{"compound": "LiMg2", "space_group": "R32", "system": "(10-10) surface, 4.7 Å film", "method": "DFT (LDA)", "workfunction [eV]": 2.8}
{"compound": "C40 TaSi2", "space_group": "P6422", "system": "(0001) surface, 6.6 Å film", "method": "DFT-PBE", "workfunction [eV]": 4.2, "observed": "TaSi2 (P6422): work function = 4.75 eV"}
{"compound": "Al2AsSb", "space_group": "R3m, no. 160", "system": "(11-20) face, d_slab = 6.3 Å", "method": "DFT-PBEsol", "remark": "doubtful", "workfunction [eV]": 5.1}
{"compound": "TaS2", "space_group": "R-3m", "system": "sheet, 2 layers", "method": "PBE+D3(BJ)", "workfunction [eV]": 5.1, "observed": "TaS2 (P63/mmc): work function = 5.6 eV"}
{"compound": "tungsten iridium oxide WIrO4", "space_group": "P-42_1m, no. 113", "system": "(100) face, d_slab = 4.6 Å", "method": "DFT (LDA)", "workfunction [eV]": 5.6}
{"compound": "TlGaGe2Te2", "space_group": "R3m, no. 160", "system": "nanosheet, 2L", "method": "r2SCAN+rVV10", "remark": "doubtful", "workfunction [eV]": 5.3}
{"compound": "B2 MgSc", "system": "(110) face, d_slab = 7.6 Å", "method": "DFT-PBEsol", "workfunction [eV]": 3.9}
{"compound": "orthorhombic PtSi", "space_group": "Pnma", "system": "(100) surface, 11.2 Å film", "method": "DFT-PBEsol", "workfunction [eV]": 5.0, "observed": "PtSi (Pnma): work function = 4.97 eV"}
{"compound": "half-Heusler ScNiSb", "system": "(110) face, d_slab = 6.4 Å", "method": "DFT-PBEsol", "workfunction [eV]": 4.1}
{"compound": "C54-titanium disilicide", "system": "(001) face, d_slab = 10.7 Å", "method": "DFT (LDA)", "workfunction [eV]": 4.0, "observed": "TiSi2 (Fddd): work function = 3.95 eV"}
{"compound": "FeB-type titanium monosilicide", "space_group": "Pnma, no. 62", "system": "(100) face, d_slab = 6.5 Å", "method": "DFT-PBE", "remark": "doubtful", "workfunction [eV]": 3.0}
{"compound": "HfNbCN", "space_group": "R3m, no. 160", "system": "(11-20) face, d_slab = 8.0 Å", "method": "DFT-PBEsol", "workfunction [eV]": 3.2}
{"compound": "marcasite FeTe2", "space_group": "Pnnm", "system": "(110) surface, 11.9 Å film", "method": "DFT-PBEsol", "remark": "doubtful", "workfunction [eV]": 4.8}
{"compound": "W4Mo3 intermetallic", "space_group": "I4/mmm, no. 139", "system": "(110) face, d_slab = 11.1 Å", "method": "DFT (r2SCAN)", "workfunction [eV]": 4.7}
{"compound": "vulcanite copper monotelluride", "system": "nanosheet, 2L", "method": "DFT (r2SCAN)", "workfunction [eV]": 4.7}
{"compound": "Nb3W2Mo intermetallic", "space_group": "P3m1, no. 156", "system": "(11-20) face, d_slab = 6.8 Å", "method": "DFT-PBE", "workfunction [eV]": 4.6}